Calculated properties

[PBEsol] Cr3Si (space group #225): volume = 11 A^3/atom [experimental value: Cr3Si (Pm-3n): volume 11.81 Å³/atom (diffraction)]
[PBE] TiWO5 (space group #38), +1.5% equibiaxial strain in (100): D(E) averaged from about 0.2 eV below to about 0.2 eV above EF = 0.071 states/eV per atom, E(ε) − E(0) = 7.780 meV atom⁻¹, mean in-plane stress σ∥ (positive = tensile) = 6.425 GPa
[rigid-ion Morse (force field)] pseudobrookite Fe2TiO5, +1.5% equibiaxial strain in (100): volume = 11 A^3/atom [experimental value: unstrained Fe2TiO5 (Cmcm): volume 11.32 Å³/atom (diffraction)]
[PBE] IrFe2Ni (space group P3m1): D(E) averaged from about 0.2 eV below to about 0.2 eV above EF = 1.402 states/eV per atom, spin polarization around the Fermi energy = -10.90 %, maximum spin magnetic moment on a single atom = 2.672 μ_B